A (001)-oriented surface of triclinic Au$_2$GeBi$_2$ (P$\bar{1}$) (9.0 Å thick film) was studied in DFT (r2SCAN) (remark: doubtful), where its workfunction equals 4.0 eV.
A (100)-oriented surface of tetragonal Ta$_2$WB$_2$ (P4/mbm) (15.2 Å thick film) was studied in hybrid DFT (HSE06), where its computed energy gap equals 0.0 eV.
Within hybrid DFT (HSE06), rhombohedral Ta$_6$Mo (R$\bar{3}$) is found to have a computed energy gap of 0.0 eV.
Within PET-OMat-S (machine-learned potential), a (10$\bar{1}$1)-oriented surface of rhombohedral Ta$_2$Mo$_5$ (R$\bar{3}$m) (7.6 Å thick film) is found to have a surface energy γ of 3.2 J m⁻².
A (11$\bar{2}$0)-oriented surface of trigonal Sr$_6$Pt$_2$Au (P$\bar{3}$1m) (7.4 Å thick film) was studied in hybrid DFT (HSE06), where its average DOS within approximately ±0.2 eV of the Fermi level equals 0.537 states/eV per atom.
Within hybrid DFT (HSE06), cubic Zr$_3$SnO$_8$ (P$\bar{4}$3m) is found to have a computed width of the largest electronic gap close to E$_F$ of 5.774 eV and a computed occupied-unoccupied gap of 5.774 eV.
trigonal Pb$_5$CdS$_6$ (P$\bar{3}$m1) was studied in DFT (PBEsol), where its Debye temperature Θ$_D$ from the average sound velocity equals 219.3 K.
The (11-20) surface of RhCoCu2Al6 (P3m1) (8.1 Å film) was studied in DFT (PBEsol) (remark: doubtful), where its average DOS within approximately ±0.2 eV of the Fermi level equals 0.472 states/eV per atom.
A neutral He interstitial in rhombohedral Ag$_6$NiF$_8$ (R$\bar{3}$) (supercell of 30 atoms) was studied in DFT (r2SCAN), where its average DOS within approximately ±0.4 eV of the Fermi level equals 0.123 states/eV per atom, its degree of spin polarisation around E$_F$ equals -62.07 %, its cell spin magnetic moment equals 4 Bohr magnetons and its maximum site-projected spin moment equals 1.726 Bohr magnetons.
Within DFT (PBEsol), a neutral Al vacancy defect (6-fold site) in rhombohedral La$_3$Ag$_2$Al$_7$ (R$\bar{3}$m) (supercell of 48 atoms) is found to have an average DOS within approximately ±0.4 eV of the Fermi level of 0.477 states/eV per atom.
Within hybrid DFT (HSE06), a neutral Sr vacancy defect in tetragonal Sr$_2$Ag$_4$SbAs$_3$ (P$\bar{4}$m2) (30-atom host supercell, chemical potentials taken from the elemental phases) (remark: doubtful: it includes the strain energy of another functional's geometry) is found to have a ΔE$_f$ of 4.0 eV.
Si on the N site in orthorhombic In$_4$NP$_3$ (Pmm2) (substitution level 1/4) was studied in hybrid DFT (HSE06) (remark: doubtful: it includes the strain energy of another functional's geometry), where its substitution energy equals 0.7 eV.
Ta substituting for Mo (next to 4 S and 2 Se) in MoVS3Se (P1) (1 in 4) was studied in DFT-LDA (remark: doubtful: it includes the strain energy of another functional's geometry), where its substitution energy equals -0.1 eV.
Au on the Pt site (site 1 of 3) in trigonal Pt$_3$Ni$_2$CuAl$_9$ (P3m1) (substitution level 1/9) was studied in hybrid DFT (HSE06), where its substitution energy equals 1.8 eV.
perovskite LuGaO$_3$ was studied in hybrid DFT (HSE06), where its unit-cell parameter a equals 5.498 Å, its length of lattice vector b equals 7.504 Å, its c lattice constant equals 5.187 Å, its density equals 9.084 g/cc, its mean nearest-neighbour (NN) spacing equals 2.017 Å and its minimum distance between any two atoms equals 1.971 Å. Experimentally, LuGaO3 (phase not stated) has a density of 8.8 g/cm³.
Cs2TaF2Br4 (C2/m) was studied in SevenNet-0 (machine-learned potential) (remark: without LO-TO splitting), where its highest optical phonon frequency at Γ equals 544 cm⁻¹.
Be on the Ni site in B20 nickel monosilicide (substitution level 1/16) was studied in DFT (PBEsol), where its substitution energy equals 2.2 eV.
hexagonal Re$_3$CdGe$_2$ (P6/mmm) was studied in hybrid DFT (HSE06), where its average DOS within approximately ±0.4 eV of the Fermi level equals 0.448 states/eV per atom, its VRH shear modulus G equals 92.03 GPa, its E$_{Hill}$ equals 240.0 GPa, its elastic stiffness coefficient c$_{11}$ equals 388.7 GPa, its elastic stiffness coefficient c$_{12}$ equals 158.4 GPa and its elastic stiffness coefficient c$_{13}$ equals 100.5 GPa.
orthorhombic Hf$_2$Zr$_2$NbN$_5$ (Imm2) was studied in DFT (PBEsol), where its Debye temperature Θ$_D$ from the average sound velocity equals 582.3 K.
Within DFT (PBEsol), a (100)-oriented surface of monoclinic Ba$_3$Pd$_7$In$_2$ (C2/m) (9.4 Å thick film) is found to have an average DOS within approximately ±0.2 eV of the Fermi level of 0.490 states/eV per atom.
Within r²SCAN+D4, Hg substituting for Cd in CdZnSi2P4 (I-4) (1 in 5) is found to have a substitution energy of 0.6 eV.
Within hybrid DFT (HSE06), rhombohedral barium nickel vanadate (R$\bar{3}$) is found to have a computed width of the largest electronic gap close to E$_F$ of 4.294 eV, a computed occupied-unoccupied gap of 4.294 eV and a maximum site-projected spin moment of 1.731 Bohr magnetons. Measurements on BaNi2V2O8 (R-3) find an ordered moment of 1.55 μB (for Ni, at 8 K, by neutron diffraction, on a powder).
Within OFR2, CsHgInCl6 (P312) is found to have a conduction-band effective mass of 0.72 m_e.
A (110)-oriented surface of tetragonal Ta$_3$W$_2$Ru (P4/mmm) (4.5 Å thick film) was studied in r²SCAN+SOC (remark: doubtful: it includes the strain energy of another functional's geometry), where its surface energy γ equals 3.0 J m⁻².